Calculated properties

Crystal & Space group & Case & Theory & Remark & Result & experiment \\
\hline
MgZnO2 & Cm & - & DFT (PBEsol) & - & enthalpy of formation -2.10 eV per atom & - \\
Zr4CN3 & Pm-3m & - & rev-vdW-DF2 & - & mean atomic volume 12.2 Å3/atom & - \\
Zr2VN3 & P-3m1 & (10-10) surface, t_film = 8.1 Å & DFT-LDA & doubtful & calculated E_g 0.00 eV & - \\
Si2P2S & Cmc21 & (010) surface, 6.3 Å film & DFT (PBEsol) & - & ionisation energy 5.01 eV & - \\
Sb2STe2 & C2/m & - & PET-MAD-S 1.6+D3(BJ) (machine-learned potential) & - & enthalpy of formation -0.17 eV per atom & - \\
Ni & Fm-3m & - & SevenNet-l3i5 (machine-learned potential) & - & mean atomic volume 10.8 Å3/atom & volume = 10.94 Å³/atom (293 K, diffraction) \\
Ga3PAsSb & P3m1 & neutral missing As atom, 24 atoms/cell & DFT (PBEsol) & - & electronic density of states near the Fermi level (within about 0.4 eV) 0.221 states/eV per atom & - \\
BiScSTe2 & R3m & - & PBE+D3(BJ) & doubtful: the gap is so narrow that the bands may be inverted & CBM effective mass 0.65 m₀ & - \\